{"compound": "C12H8Cl2FeO4S8", "space_group": "P-1", "method": "r2SCAN+rVV10", "elastic constant (C44) [GPa]": 12.5, "elastic constant (C55) [GPa]": 11.3, "elastic constant (C66) [GPa]": 9.6, "elastic constant (C14) [GPa]": 1.6, "elastic constant (C15) [GPa]": -0.6, "elastic constant (C16) [GPa]": 0.7}
{"compound": "triclinic C14H10N2O4PtS4", "space_group": "P-1, #2", "method": "r2SCAN+rVV10", "elastic constant (C45) [GPa]": -16.4, "elastic constant (C46) [GPa]": -3.9, "elastic constant (C56) [GPa]": 12.0}
{"compound": "triclinic Sr2CuSe3O9", "space_group": "P-1, #2", "method": "r²SCAN", "elastic constant (C24) [GPa]": 2.6, "elastic constant (C25) [GPa]": 0.4, "elastic constant (C26) [GPa]": 6.8, "elastic constant (C34) [GPa]": -4.1, "elastic constant (C35) [GPa]": 5.6, "elastic constant (C36) [GPa]": -4.6}
{"compound": "vaterite CaCO3", "space_group": "C2/c", "method": "r²SCAN", "elastic constant (C11) [GPa]": 87.0, "elastic constant (C12) [GPa]": 47.0, "elastic constant (C13) [GPa]": 60.8, "elastic constant (C22) [GPa]": 91.6, "elastic constant (C23) [GPa]": 64.6, "elastic constant (C33) [GPa]": 168}
{"compound": "C2H2BrN3Zn", "space_group": "P21/c", "method": "r2SCAN+rVV10", "elastic constant (C44) [GPa]": 5.2, "elastic constant (C55) [GPa]": 4.9, "elastic constant (C66) [GPa]": 12.3, "elastic constant (C15) [GPa]": -1.7, "elastic constant (C25) [GPa]": -4.4, "elastic constant (C35) [GPa]": 1.5}
{"compound": "orthorhombic InCoMg", "space_group": "Pmmm, #47", "method": "r²SCAN", "elastic constant (C44) [GPa]": 41.2, "elastic constant (C55) [GPa]": 27.5, "elastic constant (C66) [GPa]": 55.4}
{"compound": "cubic Ti2Ho2O7", "space_group": "Fd-3m, #227", "method": "r²SCAN", "elastic constant (C11) [GPa]": 374, "elastic constant (C12) [GPa]": 128, "elastic constant (C44) [GPa]": 108, "experiment": "C11 = 348.4 GPa (single crystal, resonant ultrasound spectroscopy), C12 = 116.1 GPa (single crystal, resonant ultrasound spectroscopy), C44 = 97.65 GPa (single crystal, resonant ultrasound spectroscopy)"}
{"compound": "monoclinic C6H6S6", "space_group": "P2_1/c, #14", "method": "r2SCAN+rVV10", "elastic constant (C11) [GPa]": 29.5, "elastic constant (C12) [GPa]": 7.1, "elastic constant (C13) [GPa]": 6.8, "elastic constant (C22) [GPa]": 24.3, "elastic constant (C23) [GPa]": 11.1, "elastic constant (C33) [GPa]": 22.8}
{"compound": "K2Co(SeO4)2·2H2O", "space_group": "P-1", "method": "r2SCAN+U", "elastic constant (C44) [GPa]": 14.2, "elastic constant (C55) [GPa]": 15.1, "elastic constant (C66) [GPa]": 21.4, "elastic constant (C14) [GPa]": 8.2, "elastic constant (C15) [GPa]": -0.6, "elastic constant (C16) [GPa]": -7.9}
{"compound": "monoclinic Zn6Fe2Mn", "space_group": "C2/m, #12", "method": "r²SCAN", "elastic constant (C11) [GPa]": 209, "elastic constant (C12) [GPa]": 34.3, "elastic constant (C13) [GPa]": 74.9, "elastic constant (C22) [GPa]": 215, "elastic constant (C23) [GPa]": 98.5, "elastic constant (C33) [GPa]": 155}
{"compound": "MgIn4Bi2", "space_group": "Cmmm", "method": "r2SCAN+rVV10", "elastic constant (C11) [GPa]": 57.0, "elastic constant (C12) [GPa]": 30.4, "elastic constant (C13) [GPa]": 29.1, "elastic constant (C22) [GPa]": 55.5, "elastic constant (C23) [GPa]": 28.4, "elastic constant (C33) [GPa]": 51.3}
{"compound": "monoclinic Sc6CO3N2", "space_group": "C2/m, #12", "method": "r²SCAN", "elastic constant (C11) [GPa]": 391, "elastic constant (C12) [GPa]": 96.3, "elastic constant (C13) [GPa]": 96.5, "elastic constant (C22) [GPa]": 391, "elastic constant (C23) [GPa]": 97.1, "elastic constant (C33) [GPa]": 365}
{"compound": "Nd3TaO7", "space_group": "Cmcm", "method": "r²SCAN", "elastic constant (C11) [GPa]": 282, "elastic constant (C12) [GPa]": 97.6, "elastic constant (C13) [GPa]": 125, "elastic constant (C22) [GPa]": 195, "elastic constant (C23) [GPa]": 53.5, "elastic constant (C33) [GPa]": 286}
{"compound": "NbSn2", "space_group": "Fddd", "method": "r²SCAN", "elastic constant (C44) [GPa]": 34.7, "elastic constant (C55) [GPa]": 52.7, "elastic constant (C66) [GPa]": 55.6}
{"compound": "orthorhombic CoLu3", "space_group": "Pnma, #62", "method": "r²SCAN", "elastic constant (C44) [GPa]": 13.9, "elastic constant (C55) [GPa]": 35.8, "elastic constant (C66) [GPa]": 35.6}
{"compound": "cubic ZrCu3Te4", "space_group": "P-43m, #215", "method": "r2SCAN+rVV10", "elastic constant (C11) [GPa]": 60.1, "elastic constant (C12) [GPa]": 24.6, "elastic constant (C44) [GPa]": 16.3}
{"compound": "lammerite (Cu3As2O8)", "space_group": "P2_1/c, #14", "method": "r²SCAN", "elastic constant (C44) [GPa]": 54.7, "elastic constant (C55) [GPa]": 64.4, "elastic constant (C66) [GPa]": 47.7, "elastic constant (C15) [GPa]": 11.3, "elastic constant (C25) [GPa]": 9.8, "elastic constant (C35) [GPa]": 10.7}
{"compound": "tetragonal FeSr2O3Cl", "space_group": "P4/nmm, #129", "method": "r2SCAN+U", "elastic constant (C11) [GPa]": 156, "elastic constant (C12) [GPa]": 83.1, "elastic constant (C13) [GPa]": 41.8, "elastic constant (C33) [GPa]": 82.8, "elastic constant (C44) [GPa]": 44.8, "elastic constant (C66) [GPa]": 81.6}
{"compound": "ScMgRh2", "space_group": "P4/mmm", "method": "r²SCAN", "elastic constant (C11) [GPa]": 232, "elastic constant (C12) [GPa]": 96.4, "elastic constant (C13) [GPa]": 89.6, "elastic constant (C33) [GPa]": 224, "elastic constant (C44) [GPa]": 63.1, "elastic constant (C66) [GPa]": 68.9}
{"compound": "monoclinic CsFe4HC13O13", "space_group": "Cc, #9", "method": "r2SCAN+rVV10", "elastic constant (C46) [GPa]": 0.6}
{"compound": "cubic PdRhScSb", "space_group": "F-43m, #216", "method": "r²SCAN", "elastic constant (C11) [GPa]": 151, "elastic constant (C12) [GPa]": 145, "elastic constant (C44) [GPa]": 54.2}
{"compound": "tetragonal GaMnMgO4", "space_group": "P4_122, #91", "method": "r2SCAN+U", "elastic constant (C11) [GPa]": 321, "elastic constant (C12) [GPa]": 77.1, "elastic constant (C13) [GPa]": 129, "elastic constant (C33) [GPa]": 212, "elastic constant (C44) [GPa]": 92.8, "elastic constant (C66) [GPa]": 37.8}
{"compound": "monoclinic Ni4V3As4", "space_group": "Pm, #6", "method": "r²SCAN", "elastic constant (C46) [GPa]": 4.7}
{"compound": "monoclinic NaNiSO4F", "space_group": "C2/c, #15", "method": "r2SCAN+U", "elastic constant (C44) [GPa]": 21.6, "elastic constant (C55) [GPa]": 44.9, "elastic constant (C66) [GPa]": 29.8, "elastic constant (C15) [GPa]": 13.7, "elastic constant (C25) [GPa]": -3.6, "elastic constant (C35) [GPa]": -9.0}
{"compound": "hexagonal Ga2CuMg5", "space_group": "P6_3/mmc, #194", "method": "r²SCAN", "elastic constant (C11) [GPa]": 103, "elastic constant (C12) [GPa]": 49.5, "elastic constant (C13) [GPa]": 13.9, "elastic constant (C33) [GPa]": 139, "elastic constant (C44) [GPa]": 29.4}
{"compound": "monoclinic ordered Sc3SiSe0.5S1.5", "space_group": "C2/m, #12", "method": "r²SCAN", "elastic constant (C46) [GPa]": -10.5}
{"compound": "triclinic MoZnLa2O6", "space_group": "P-1, #2", "method": "r2SCAN+U", "elastic constant (C24) [GPa]": -23.7, "elastic constant (C25) [GPa]": -5.3, "elastic constant (C26) [GPa]": -6.1, "elastic constant (C34) [GPa]": -30.3, "elastic constant (C35) [GPa]": -11.8, "elastic constant (C36) [GPa]": 1.1}
{"compound": "orthorhombic InKF4", "space_group": "Pnma, #62", "method": "r²SCAN", "elastic constant (C44) [GPa]": 14.1, "elastic constant (C55) [GPa]": 10.2, "elastic constant (C66) [GPa]": 17.2}
{"compound": "cubic Mn4Be3Ge3O12Se", "space_group": "P-43n, #218", "method": "r2SCAN+U", "elastic constant (C11) [GPa]": 151, "elastic constant (C12) [GPa]": 91.6, "elastic constant (C44) [GPa]": 47.4}
{"compound": "monoclinic Sc4SrSi5O17", "space_group": "P2_1/m, #11", "method": "r²SCAN", "elastic constant (C46) [GPa]": 19.5}
{"compound": "orthorhombic Ta2Mn3Se8", "space_group": "Pbam, #55", "method": "r²SCAN", "elastic constant (C44) [GPa]": 13.1, "elastic constant (C55) [GPa]": 14.9, "elastic constant (C66) [GPa]": 24.8}
{"compound": "triclinic C14H20O2", "space_group": "P-1, #2", "method": "r2SCAN+rVV10", "elastic constant (C45) [GPa]": 5.4, "elastic constant (C46) [GPa]": 6.8, "elastic constant (C56) [GPa]": 4.2}